First-principles data

Crystal & Space group & System & Functional & Result & measured \\
\hline
Ta$_2$B & I4/mcm & - & DFT-PBEsol & volume 13 Å³/atom & volume = 13.56 Å³/atom (diffraction) \\
BaO & - & (10-10) film, t ≈ 8 Å, outermost Ba atoms replaced with Pb & DFT-PBEsol & ionization energy 4.5 eV & - \\